First-principles data

tetragonal LaPd4Sn2 (P42/mnm, No. 136), (001) slab, 6.3 Å film; DFT-r2SCAN; density of states within about 0.2 eV of the Fermi level: 0.715 states/eV per atom
monoclinic Ga3AlN3As (Cm, No. 8), zinc-on-aluminum substitution (site 1 of 2), 1 in 4; DFT-r2SCAN; density of states within about 0.4 eV of the Fermi level: 0.047 states/eV per atom
tetragonal VW8 (I4/mmm, No. 139), (100) slab, 18.8 Å film; DFT-PBEsol; density of states within about 0.2 eV of the Fermi level: 0.658 states/eV per atom
tetragonal U2BiN2 (I4/mmm, No. 139); DFT-PBEsol; lattice constant a: 3.853 Å; lattice constant c: 12.32 Å; density: 12.95 g/cm³; mean distance to the nearest neighbour: 2.456 Å; shortest distance between two atoms: 2.231 Å; vs expt.: a = 3.929, c = 12.548 Å (diffraction)
hexagonal Hf3Ti3Ge2Si (P-62m, No. 189), (10-10) slab, 18.1 Å film; DFT-r2SCAN; surface energy: 2.35 J/m²
trigonal Ra2SrPo3 (P-3m1, No. 164), (10-10) slab, 13.1 Å film; DFT-HSE06 (remark: doubtful: the cell's symmetry or starting geometry may have kept it from a lower structure); electron affinity: 2.94 eV
orthorhombic ditantalum silicide (Pnma, No. 62), (100) slab, 16.8 Å film; DFT-r2SCAN; density of states within about 0.2 eV of the Fermi level: 0.493 states/eV per atom
tetragonal HfZr2Ga2 (P4/mbm, No. 127), (100) slab, 3.6 Å film; DFT-PBEsol; density of states within about 0.2 eV of the Fermi level: 1.700 states/eV per atom